When Ga2NbTi (Pmmm) (-1.5% biaxial strain in the (001) plane) is calculated with LDA, the cell volume per atom is 14.9 Å³/atom. Experiment gives YTaO4 (P2/c) at ambient pressure a volume of 12.21 Å³/atom (diffraction). We ran LDA on YTaO4 (P-4m2) (at 10 GPa) and found that its cell volume per atom is 10.5 Å³/atom. When ordered W0.2Mo0.8 (R-3m) is calculated with PBE, the cell volume per atom is 16.4 Å³/atom. In experiments on ZnCu (Pm-3m), the volume is 12.77 Å³/atom (diffraction). When β-brass (ZnCu) (Pm-3m) is calculated with PBEsol, the cell volume per atom is 12.4 Å³/atom.